Calculated properties

BaZn2Si (space group Pmmn) by PET-OMat-S (machine-learned potential) (remark: without LO-TO splitting) → highest-frequency Γ mode without LO–TO splitting 245 cm^-1
ScTa3B4 (space group Pmm2, orthorhombic) by MACE-MPA-0 (machine-learned potential) (remark: without LO-TO splitting) → highest-frequency Γ mode without LO–TO splitting 565 cm^-1
TaPt6Pb (space group P4/mmm) by PET-MAD-S 1.6 (machine-learned potential) (remark: without LO-TO splitting) → highest-frequency Γ mode without LO–TO splitting 165 cm^-1
Ti3Ta2AlC2 (space group P3m1, trigonal) by PET-OMat-S (machine-learned potential) (remark: without LO-TO splitting) → highest-frequency Γ mode without LO–TO splitting 645 cm^-1
MgTiO3 (space group I4/m) by rigid-ion Morse (force field) (remark: without LO-TO splitting) → highest-frequency Γ mode without LO–TO splitting 866 cm^-1 [lab value: MgTiO3 (R-3): highest zone-centre phonon 714 cm⁻¹ (powder, 293 K, Raman spectroscopy)]
Ti6NbAl5 (space group P2/m) by MACE-MPA-0 (machine-learned potential) (remark: without LO-TO splitting) → highest-frequency Γ mode without LO–TO splitting 298 cm^-1
Ir5Ni (space group Cmmm, orthorhombic) by PBEsol (remark: without LO-TO splitting) → highest-frequency Γ mode without LO–TO splitting 214 cm^-1
Mg3SeTe2 (space group P-3m1) by PET-OMAD-S (machine-learned potential) (remark: without LO-TO splitting) → highest-frequency Γ mode without LO–TO splitting 277 cm^-1
PtNiCu2Al6 (space group P3m1, trigonal) by EAM (force field) (remark: without LO-TO splitting) → highest-frequency Γ mode without LO–TO splitting 323 cm^-1
TaAg2Al5 (space group I4/mmm) by EAM (force field) (remark: without LO-TO splitting) → highest-frequency Γ mode without LO–TO splitting 275 cm^-1
Li2SnSTe2 (space group P3m1, trigonal) by MACE-MPA-0 (machine-learned potential) (remark: without LO-TO splitting) → highest-frequency Γ mode without LO–TO splitting 248 cm^-1
CsGeBiI6 (space group P312, trigonal) by PBEsol (remark: without LO-TO splitting) → highest-frequency Γ mode without LO–TO splitting 151 cm^-1
AsSeCl (space group P21/m, monoclinic) by rev-vdW-DF2 (remark: without LO-TO splitting) → highest-frequency Γ mode without LO–TO splitting 265 cm^-1
TaW2BC (space group Pmc21, orthorhombic) by MACE-MPA-0 (machine-learned potential) (remark: without LO-TO splitting) → highest-frequency Γ mode without LO–TO splitting 531 cm^-1
V2FeGaN (space group P4/mmm, tetragonal) by PET-OMat-S (machine-learned potential) (remark: without LO-TO splitting) → highest-frequency Γ mode without LO–TO splitting 644 cm^-1
CrCuPd6 (space group P4/mmm, tetragonal) by MACE-MPA-0 (machine-learned potential) (remark: not the ground state; without LO-TO splitting) → highest-frequency Γ mode without LO–TO splitting 202 cm^-1